{"compound": "SrAg₂S₂", "space_group": "P-3m1, no. 164", "method": "vdW-DF3-opt1", "isotropic shear modulus μ (Hill approximation) [GPa]": 25.86, "Hill Young's modulus EH [GPa]": 68.60, "elastic stiffness constant C11 [GPa]": 107.5, "elastic stiffness constant C12 [GPa]": 47.21, "elastic stiffness constant C13 [GPa]": 45.96}
{"compound": "Sn₂SSe₃", "space_group": "Pmn2₁, no. 31", "method": "PET-OMAD-S+D3(BJ) (machine-learned potential)", "isotropic shear modulus μ (Hill approximation) [GPa]": 24.18, "Hill Young's modulus EH [GPa]": 61.27, "ν_VRH": 0.267}
{"compound": "La₂Al₂Se₃S", "space_group": "Cm, no. 8", "method": "DFT-PBEsol", "isotropic shear modulus μ (Hill approximation) [GPa]": 40.08, "Hill Young's modulus EH [GPa]": 100.1, "max. Γ phonon freq. (computed cell) [cm^-1]": 332.1, "mixing energy relative to LaAlSe₂ and LaAlS₂ in the Pm structure [meV/atom]": 17.13, "ν_VRH": 0.249, "longitudinal sound velocity vl (polycrystalline) [km/s]": 4.741}
{"compound": "MgPtAgIn", "space_group": "F-43m", "method": "PET-OMAD-S (machine-learned potential)", "isotropic shear modulus μ (Hill approximation) [GPa]": 28.97, "Hill Young's modulus EH [GPa]": 79.80, "elastic stiffness constant C11 [GPa]": 119.4, "elastic stiffness constant C12 [GPa]": 102.9, "elastic stiffness constant C44 [GPa]": 62.41, "ν_VRH": 0.377}
{"compound": "Ba4Ca3ScSb4", "space_group": "I-42m", "method": "DFT-r2SCAN", "isotropic shear modulus μ (Hill approximation) [GPa]": 10.23, "Hill Young's modulus EH [GPa]": 27.62, "max. Γ phonon freq. (computed cell) [cm^-1]": 208.6, "ν_VRH": 0.350}
{"compound": "AgInSe₂", "space_group": "P3m1, no. 156", "method": "PET-OMat-S (machine-learned potential)", "isotropic shear modulus μ (Hill approximation) [GPa]": 11.78, "Hill Young's modulus EH [GPa]": 32.29, "relative energy vs. the I-42d polymorph [meV/atom]": 69.80, "ν_VRH": 0.370, "longitudinal sound velocity vl (polycrystalline) [km/s]": 3.254, "speed of sound (shear waves, polycrystal) [km/s]": 1.478, "measured": "AgInSe2 (tetragonal chalcopyrite, I-42d): longitudinal speed of sound = 3.296 km/s (ceramic, ultrasonic resonance interference), transverse speed of sound = 1.515 km/s (ceramic, ultrasonic resonance interference)"}
{"compound": "HfAuIn", "space_group": "Cmcm, no. 63", "method": "PET-MAD-S 1.6 (machine-learned potential)", "isotropic shear modulus μ (Hill approximation) [GPa]": 16.45, "Hill Young's modulus EH [GPa]": 46.52, "relative energy vs. the F-43m polymorph [meV/atom]": 86.37, "ν_VRH": 0.414, "longitudinal sound velocity vl (polycrystalline) [km/s]": 2.976, "speed of sound (shear waves, polycrystal) [km/s]": 1.141}
{"compound": "MgCdSi2Sb3P", "space_group": "P1", "method": "PET-OMat-S (machine-learned potential)", "isotropic shear modulus μ (Hill approximation) [GPa]": 22.96, "Hill Young's modulus EH [GPa]": 59.36, "max. Γ phonon freq. (computed cell) [cm^-1]": 414.7, "mixing energy relative to MgCdSi₂P₄ and MgCdSi₂Sb₄ in the I-4 structure [meV/atom]": 18.56, "ν_VRH": 0.293, "longitudinal sound velocity vl (polycrystalline) [km/s]": 4.259}
{"compound": "Y2BiTe", "space_group": "R-3m", "method": "SevenNet-l3i5 (machine-learned potential)", "isotropic shear modulus μ (Hill approximation) [GPa]": 21.26, "Hill Young's modulus EH [GPa]": 56.23, "elastic stiffness constant C11 [GPa]": 84.42, "elastic stiffness constant C12 [GPa]": 33.14, "elastic stiffness constant C13 [GPa]": 45.23, "elastic stiffness constant C33 [GPa]": 60.77}
{"compound": "BaSrSi", "space_group": "F-43m", "method": "DFT-PBEsol", "isotropic shear modulus μ (Hill approximation) [GPa]": 12.92, "Hill Young's modulus EH [GPa]": 33.14, "elastic stiffness constant C11 [GPa]": 52.58, "elastic stiffness constant C12 [GPa]": 11.82, "elastic stiffness constant C44 [GPa]": 9.44, "ν_VRH": 0.283}
{"compound": "Zr3Ti3Sn2P", "space_group": "P-62m", "method": "PET-OMat-S (machine-learned potential)", "isotropic shear modulus μ (Hill approximation) [GPa]": 68.68, "Hill Young's modulus EH [GPa]": 172.4, "elastic stiffness constant C11 [GPa]": 203.9, "elastic stiffness constant C12 [GPa]": 72.44, "elastic stiffness constant C13 [GPa]": 85.63, "elastic stiffness constant C33 [GPa]": 164.8}
{"compound": "Cd₂Ga₂O₅", "space_group": "R3m, no. 160", "method": "SevenNet-l3i5 (machine-learned potential)", "isotropic shear modulus μ (Hill approximation) [GPa]": 19.29, "Hill Young's modulus EH [GPa]": 55.24, "elastic stiffness constant C11 [GPa]": 147.7, "elastic stiffness constant C12 [GPa]": 129.6, "elastic stiffness constant C13 [GPa]": 105.4, "elastic stiffness constant C33 [GPa]": 263.6}
{"compound": "Sc₂Rh₄ZnGa", "space_group": "P4/mmm, no. 123", "method": "MACE-MPA-0 (machine-learned potential)", "isotropic shear modulus μ (Hill approximation) [GPa]": 71.03, "Hill Young's modulus EH [GPa]": 186.2, "elastic stiffness constant C11 [GPa]": 270.2, "elastic stiffness constant C12 [GPa]": 93.37, "elastic stiffness constant C13 [GPa]": 129.3, "elastic stiffness constant C33 [GPa]": 233.4}
{"compound": "Mg₃ZnSe₄", "space_group": "P4/mmm, no. 123", "method": "DFT-PBEsol", "isotropic shear modulus μ (Hill approximation) [GPa]": 44.39, "Hill Young's modulus EH [GPa]": 109.5, "elastic stiffness constant C11 [GPa]": 128.1, "elastic stiffness constant C12 [GPa]": 39.33, "elastic stiffness constant C13 [GPa]": 38.28}
{"compound": "TiTaPtAl₃", "space_group": "Amm2, no. 38", "method": "MACE-MPA-0 (machine-learned potential)", "isotropic shear modulus μ (Hill approximation) [GPa]": 58.04, "Hill Young's modulus EH [GPa]": 155.5, "ν_VRH": 0.340, "longitudinal sound velocity vl (polycrystalline) [km/s]": 5.188, "speed of sound (shear waves, polycrystal) [km/s]": 2.555, "elastic Debye temperature θD [K]": 341.0}
{"compound": "Cu₂GeS₂Te", "space_group": "Imm2, no. 44", "method": "SevenNet-l3i5 (machine-learned potential)", "isotropic shear modulus μ (Hill approximation) [GPa]": 21.19, "Hill Young's modulus EH [GPa]": 56.98, "ν_VRH": 0.344, "longitudinal sound velocity vl (polycrystalline) [km/s]": 4.202, "speed of sound (shear waves, polycrystal) [km/s]": 2.048, "elastic Debye temperature θD [K]": 246.6}
{"compound": "Cd₄SnSiO₈", "space_group": "F-43m, no. 216", "method": "PET-OMAD-S (machine-learned potential)", "isotropic shear modulus μ (Hill approximation) [GPa]": 37.60, "Hill Young's modulus EH [GPa]": 103.9, "elastic stiffness constant C11 [GPa]": 202.6, "elastic stiffness constant C12 [GPa]": 119.0, "elastic stiffness constant C44 [GPa]": 35.04, "ν_VRH": 0.382}
{"compound": "HfNbSi₂O₇", "space_group": "C2, no. 5", "method": "CHGNet 0.3.0 (machine-learned potential)", "remark": "doubtful: it relaxed to a cell whose proportions differ from the given one's by over 8%", "isotropic shear modulus μ (Hill approximation) [GPa]": 30.54, "Hill Young's modulus EH [GPa]": 84.29, "ν_VRH": 0.380, "longitudinal sound velocity vl (polycrystalline) [km/s]": 5.383, "speed of sound (shear waves, polycrystal) [km/s]": 2.367, "elastic Debye temperature θD [K]": 345.8}
{"compound": "Ni₃PtSi₈", "space_group": "Pm-3m, no. 221", "method": "PET-OMAD-S (machine-learned potential)", "isotropic shear modulus μ (Hill approximation) [GPa]": 36.21, "Hill Young's modulus EH [GPa]": 100.5, "max. Γ phonon freq. (computed cell) [cm^-1]": 414.3, "mixing energy relative to NiSi₂ and PtSi₂ in the Fm-3m structure [meV/atom]": 15.33, "ν_VRH": 0.388, "longitudinal sound velocity vl (polycrystalline) [km/s]": 5.765}
{"compound": "Ti₆PtPd", "space_group": "Pm-3, no. 200", "method": "EAM (force field)", "isotropic shear modulus μ (Hill approximation) [GPa]": 26.31, "Hill Young's modulus EH [GPa]": 73.86, "elastic stiffness constant C11 [GPa]": 235.3, "elastic stiffness constant C12 [GPa]": 73.94, "elastic stiffness constant C44 [GPa]": 9.48, "ν_VRH": 0.404}
{"compound": "OsAu₅", "space_group": "Cmmm, no. 65", "method": "MACE-MPA-0 (machine-learned potential)", "isotropic shear modulus μ (Hill approximation) [GPa]": 31.32, "Hill Young's modulus EH [GPa]": 87.99, "ν_VRH": 0.405, "longitudinal sound velocity vl (polycrystalline) [km/s]": 3.233, "speed of sound (shear waves, polycrystal) [km/s]": 1.293, "elastic Debye temperature θD [K]": 168.4}
{"compound": "TaPd₂P₂", "space_group": "P-3m1, no. 164", "method": "SevenNet-0 (machine-learned potential)", "isotropic shear modulus μ (Hill approximation) [GPa]": 18.01, "Hill Young's modulus EH [GPa]": 52.37, "elastic stiffness constant C11 [GPa]": 222.2, "elastic stiffness constant C12 [GPa]": 193.3, "elastic stiffness constant C13 [GPa]": 170.9, "elastic stiffness constant C33 [GPa]": 199.5}
{"compound": "CaOF", "space_group": "C2/m, no. 12", "method": "PET-MAD-S 1.6 (machine-learned potential)", "isotropic shear modulus μ (Hill approximation) [GPa]": 42.41, "Hill Young's modulus EH [GPa]": 110.1, "ν_VRH": 0.297, "longitudinal sound velocity vl (polycrystalline) [km/s]": 6.817, "speed of sound (shear waves, polycrystal) [km/s]": 3.661, "elastic Debye temperature θD [K]": 515.9}
{"compound": "Ti3Cu2NiGaAl2", "space_group": "Amm2", "method": "SevenNet-0 (machine-learned potential)", "remark": "doubtful: it relaxed to a cell whose proportions differ from the given one's by over 8%", "isotropic shear modulus μ (Hill approximation) [GPa]": 29.24, "Hill Young's modulus EH [GPa]": 81.43, "ν_VRH": 0.392, "longitudinal sound velocity vl (polycrystalline) [km/s]": 5.325, "speed of sound (shear waves, polycrystal) [km/s]": 2.242, "elastic Debye temperature θD [K]": 310.5}
{"compound": "NaCuHgSiS₄", "space_group": "I-4, no. 82", "method": "PET-MAD-S 1.6 (machine-learned potential)", "isotropic shear modulus μ (Hill approximation) [GPa]": 18.74, "Hill Young's modulus EH [GPa]": 50.65, "elastic stiffness constant C11 [GPa]": 75.57, "elastic stiffness constant C12 [GPa]": 48.98, "elastic stiffness constant C13 [GPa]": 47.70, "elastic stiffness constant C33 [GPa]": 71.55}
{"compound": "Cd₃Hg₂Zn₂Se₇", "space_group": "R3m, no. 160", "method": "DFT-PBEsol", "isotropic shear modulus μ (Hill approximation) [GPa]": 16.94, "Hill Young's modulus EH [GPa]": 46.01, "elastic stiffness constant C11 [GPa]": 79.05, "elastic stiffness constant C12 [GPa]": 41.03, "elastic stiffness constant C13 [GPa]": 38.66, "elastic stiffness constant C33 [GPa]": 92.96}
{"compound": "In₂Ga₂AlP₅", "space_group": "I-4m2, no. 119", "method": "GFN1-xTB (tight binding)", "isotropic shear modulus μ (Hill approximation) [GPa]": 32.53, "Hill Young's modulus EH [GPa]": 84.77, "elastic stiffness constant C11 [GPa]": 123.2, "elastic stiffness constant C12 [GPa]": 35.55, "elastic stiffness constant C13 [GPa]": 56.89, "elastic stiffness constant C33 [GPa]": 99.95}
{"compound": "TiAgCu", "space_group": "I4mm, no. 107", "method": "SevenNet-l3i5 (machine-learned potential)", "isotropic shear modulus μ (Hill approximation) [GPa]": 25.90, "Hill Young's modulus EH [GPa]": 72.61, "elastic stiffness constant C11 [GPa]": 133.6, "elastic stiffness constant C12 [GPa]": 127.7, "elastic stiffness constant C13 [GPa]": 114.4, "elastic stiffness constant C33 [GPa]": 130.3}
{"compound": "Ti₂V₃Pd", "space_group": "R-3m, no. 166", "method": "MACE-MPA-0 (machine-learned potential)", "isotropic shear modulus μ (Hill approximation) [GPa]": 48.01, "Hill Young's modulus EH [GPa]": 131.4, "elastic stiffness constant C11 [GPa]": 218.0, "elastic stiffness constant C12 [GPa]": 143.0, "elastic stiffness constant C13 [GPa]": 128.2, "elastic stiffness constant C33 [GPa]": 275.1}
{"compound": "BaVF₆", "space_group": "R-3m, no. 166", "method": "MACE-MPA-0 (machine-learned potential)", "remark": "doubtful: the cell is unstable against strain in DFT", "isotropic shear modulus μ (Hill approximation) [GPa]": 17.35, "Hill Young's modulus EH [GPa]": 45.97, "elastic stiffness constant C11 [GPa]": 69.94, "elastic stiffness constant C12 [GPa]": 40.88, "elastic stiffness constant C13 [GPa]": 23.05, "elastic stiffness constant C33 [GPa]": 79.03}
{"compound": "CsCP", "space_group": "R3m, no. 160", "method": "HISS+SOC", "isotropic shear modulus μ (Hill approximation) [GPa]": 2.39, "Hill Young's modulus EH [GPa]": 6.44, "max. Γ phonon freq. (computed cell) [cm^-1]": 1311, "ν_VRH": 0.348, "longitudinal sound velocity vl (polycrystalline) [km/s]": 2.091, "speed of sound (shear waves, polycrystal) [km/s]": 1.010}
{"compound": "Zr₂NbTaN₄", "space_group": "Pmm2, no. 25", "method": "PET-OMat-S (machine-learned potential)", "isotropic shear modulus μ (Hill approximation) [GPa]": 137.7, "Hill Young's modulus EH [GPa]": 352.9, "ν_VRH": 0.281, "longitudinal sound velocity vl (polycrystalline) [km/s]": 6.984, "speed of sound (shear waves, polycrystal) [km/s]": 3.851, "elastic Debye temperature θD [K]": 566.8}